AgAlS2 in R-3m, -2.4% uniaxial strain along [1-100] / r2SCAN meta-GGA / atomic volume 19 A^3/atom [experimental value: unstrained AgAlS2 (P3m1): volume = 18.14 Å³/atom (diffraction)]
tetragonal HfZrAu2 in P4mm / PET-OMAD-S (machine-learned potential) / atomic volume 19 A^3/atom
tetragonal InGaTe5 in I-4 / PET-OMAD-S (machine-learned potential) / atomic volume 32 A^3/atom
triclinic KCdSbI5Br in P1 / HISS / atomic volume 43 A^3/atom